DFT results

pavonite (AgBi₃S₅)
functional: HSE06 hybrid DFT
theoretical band gap: 1.09 eV
observed: band gap 0.6 eV (polycrystal, 295 K, diffuse reflectance absorption edge)